First-principles data

crystal & space group & case & expt. & method & remark & result \\
\hline
PtAgCuAl & Pmmm & +1.6% biaxial strain in the (001) plane, other dimensions held & - & DFT-PBEsol & - & electronic density of states near the Fermi level (within about 0.2 eV) 0.384 states/eV per atom; avg. Fermi velocity v_F 6.920 10⁵ m/s; strain energy per atom 8.199 meV per atom; half-trace of the in-plane stress tensor (compression negative) 5.724 GPa \\
orthorhombic PdSiP2 & Ima2, No. 46 & - & - & DFT-r2SCAN & - & V/N 18.4 Å3/atom \\
monoclinic Mn2Cl2BrI & Cm, No. 8 & uud spin arrangement & - & r2SCAN+rVV10 & - & magnetic moment 0.56 Bohr magnetons per atom \\
PdPt4 & C2/m & +1% uniaxial strain along [010] & - & WC & - & calculated E_g 0.00 eV \\
monoclinic La4ScSbSe2 & P2/m, No. 10 & - & - & DFT-PBEsol & - & lowest zone-centre optic mode frequency (negative when imaginary) -107.3 1/cm \\
tetragonal In5P2AsSb2 & I-4m2, No. 119 & - & - & mTASK & - & m_h* (harmonic average over directions) 0.105 mₑ \\
MnGeF4 & R-3m & - & - & r2SCANh & - & magnetic moment 0.83 Bohr magnetons per atom \\
PuIr3B2 & P6/mmm & +1.6% biaxial strain in the (0001) plane & - & DFT-r2SCAN & doubtful; without LO-TO splitting & highest optical phonon frequency at Γ 650 1/cm \\
Cd2STe & I-42d & - & - & CHGNet 0.3.0 (machine-learned potential) & - & V/N 31.0 Å3/atom \\
orthorhombic Cd4SSe3 & Pmm2, No. 25 & - & - & DFT-HSE06 & - & V/N 28.1 Å3/atom \\
hexagonal Zr6PdSe2 & P-62m, No. 189 & external pressure of 10 GPa & - & vdW-DF3-opt2 & - & electronic density of states near the Fermi level (within about 0.2 eV) 0.564 states/eV per atom \\
rhombohedral CdH12TeO9 & R3, No. 146 & external pressure of 1.5 GPa & - & DFT-PBEsol & - & calculated E_g 4.19 eV \\
monoclinic In6N2P3Sb & Pm, No. 6 & biaxially strained by -0.5% in the (010) plane & - & DFT-HSE06 & - & calculated E_g 0.00 eV \\
monoclinic Si5Se6 & C2/m, No. 12 & - & - & OFR2 & doubtful: it includes the strain energy of another functional's geometry & formation energy -0.05 eV atom⁻¹ \\
monoclinic Ge4SSe3 & Pm, No. 6 & uniaxial strain ε = +1% along [010] & GeS0.25Se0.75 (alloy, Pnma): band gap 1.27 eV (nanostructure, diffuse reflectance) & GW (G0W0@PBE) & - & calculated E_g 1.34 eV \\
monoclinic C5H5BrIN & P21/m, No. 11 & - & - & HISS+SOC & - & calculated E_g 3.25 eV \\
triclinic C2H7ClN4O4Se & P-1, No. 2 & - & - & HSE06+D3 & - & calculated E_g 4.02 eV \\
hexagonal LiO & P63/mmc, No. 194 & hexagonal wurtzite as starting point & - & DFT-PBEsol & doubtful & avg. Fermi velocity v_F 1.813 10⁵ m/s \\
trigonal CsRbMgCrH6 & P3m1, No. 156 & nonmagnetic calculation & - & DFT (LDA) & - & V/N 15.4 Å3/atom \\
rhombohedral Pb7Se3Te4 & R-3m, No. 166 & ordered R-3m structure with 14% unlike-atom pairs & - & DFT-HSE06 & doubtful: it includes the strain energy of another functional's geometry & relative energy vs. R3m ordering -0.100 meV per atom \\
MnPdNi & C2/m & at 5 GPa & - & DFT-PBEsol & - & V/N 12.4 Å3/atom \\
cubic NiAl2 & Fm-3m, No. 225 & - & - & DFT (LDA) & - & V/N 14.5 Å3/atom \\
Ti3Sn & Cmcm & at 12 GPa & - & DFT (LDA) & - & electronic density of states near the Fermi level (within about 0.2 eV) 0.837 states/eV per atom \\
tetragonal TiIr & - & uniaxial strain ε = +1.6% along [110] & unstrained TiIr (P4/mmm): volume 14.74 Å³/atom (diffraction) & DFT-r2SCAN & - & V/N 14.9 Å3/atom \\
monoclinic MnFe5CoGe & Pm, No. 6 & - & - & DFT-HSE06 & - & electronic density of states near the Fermi level (within about 0.4 eV) 0.295 states/eV per atom; spin polarization ratio near the Fermi energy -14.82 %; largest local magnetic moment (spin contribution) 3.401 μ_B \\
trigonal NbGeC2 & P3m1, No. 156 & - & - & revTPSS & - & electronic density of states near the Fermi level (within about 0.4 eV) 0.322 states/eV per atom \\
monoclinic BiAs2InSe2Te4 & Pm, No. 6 & biaxially strained by +1.5% in the (001) plane & - & sX-LDA & - & calculated E_g 0.32 eV \\
orthorhombic SnCd2STe2 & Imm2, No. 44 & - & - & PET-MAD-S 1.6 (machine-learned potential) & - & lowest zone-centre optic mode frequency (negative when imaginary) -67.57 1/cm \\
tetragonal VNi3Se4 & P-42m, No. 111 & biaxially strained by +1% in the (001) plane & - & HSEsol & - & electronic density of states near the Fermi level (within about 0.2 eV) 0.708 states/eV per atom; strain energy per atom 1.000 meV per atom; half-trace of the in-plane stress tensor (compression negative) 0.864 GPa \\
cubic TiAg & Pm-3m, No. 221 & in the unit cell of TiRu & - & PBEsol+DMFT & - & maximum PM-phase persistent d-shell moment 0.561 μ_B; max. d-shell μ_inst 1.765 μ_B; mass enhancement factor 1.504 \\
trigonal Ga3AlSbAs3 & P3m1, No. 156 & - & - & DFT-PBEsol & - & G_VRH 36.32 GPa; modulus of elasticity (Hill average) 91.62 GPa; C11 115.8 GPa; C12 43.36 GPa; C13 29.75 GPa; C33 138.4 GPa \\
Nb3In & Pm-3n & +1% biaxial strain in the (001) plane & - & PET-OMAD-S (machine-learned potential) & - & strain energy per atom 2.313 meV per atom; half-trace of the in-plane stress tensor (compression negative) 2.000 GPa \\